## Cs5AuSn4 (P-1)
r2SCAN results
formation enthalpy: -0.38 eV/atom

## monoclinic lutetium oxychloride (C2/m)
r2SCAN results
formation enthalpy: -3.33 eV/atom
experiment: LuOCl (R-3m): formation enthalpy -976.9 kJ/mol (powder, average of published experimental values)